DFT results

LiCaGaF6 (space group P312), (11-20) surface, 7.6-Å-thick slab | r²SCAN-L (remark: doubtful: it includes the strain energy of another functional's geometry) | surface energy: 0.76 J/m2
β-indium(II) selenide (space group P63/mmc) | HSE06+D3(BJ) | computed widest gap near the Fermi level: 1.250 eV | computed gap between filled and empty levels: 1.250 eV; vs lab value: band gap = 1.27 eV (300 K, optical absorption)
Pd3Ag (space group Cmmm) | PBEsol | density of states within about 0.4 eV of the Fermi level: 1.108 states/eV per atom
Hg3Zn5FeSe9 (space group Cm), close pair | MS-PBEl (remark: doubtful: it includes the strain energy of another functional's geometry) | interaction energy of the pair (negative for attraction): -0.277 eV
Nb4AuSiC2 (space group P-6m2), neutral Si on the C site, simulation box of 32 atoms | HISS | density of states within about 0.4 eV of the Fermi level: 0.374 states/eV per atom
Mg2Zn3Se4Te (space group R3m) | HSE06 | computed widest gap near the Fermi level: 1.539 eV | computed gap between filled and empty levels: 1.539 eV
CdGa4O7 (space group C2/c), neutral O self-interstitial, 24-site supercell, all Δμ = 0 relative to the elemental phases | PBEsol | defect formation energy: 1.62 eV
NbPd2, (110) film, ~9 Å thick | HSE12s | work function: 4.71 eV
PtTeSe4, Li dopant on a Pt site in a sheet, doped with 25% lithium | LDA | work function: 5.63 eV
BaCa3Zr2Ti2O12 (space group R3m) | LAK (remark: doubtful: it includes the strain energy of another functional's geometry) | energy of formation: -3.47 eV/atom
TaFe (space group Pm-3m), (110) surface, 8.6-Å-thick slab | PBEsol+DMFT | largest lasting moment of a d shell in the paramagnet: 0.586 μB | largest instantaneous moment of a d shell: 1.796 μB | mass enhancement of the quasiparticles: 1.540
HfNb2TiO8 (space group Pm), Se dopant on an O site (site 4 of 8), 1 of 16 replaced | r2SCAN (remark: doubtful) | substitution energy: 3.45 eV
anti-CdI2-type ditantalum carbide, Lu dopant on a Ta site, 1 of 18 replaced | HSE06 | substitution energy: 1.57 eV
Ba3AgSb2O9 (space group P-3m1) | LDA (remark: doubtful: a missing or small moment may come from starting with too little spin, or none) | density of states within about 0.4 eV of the Fermi level: 0.246 states/eV per atom
Ta3AlC2 (space group P63/mmc), V substituting for Ta (3-fold site), 1 in 24 | r²SCAN+SOC (remark: doubtful: it includes the strain energy of another functional's geometry) | substitution energy: 0.25 eV
Sc4InAlN6 (space group Pmm2), neutral N vacancy (site 2 of 6), 48-site supercell, all Δμ = 0 relative to the elemental phases | PBEsol | defect formation energy: 3.84 eV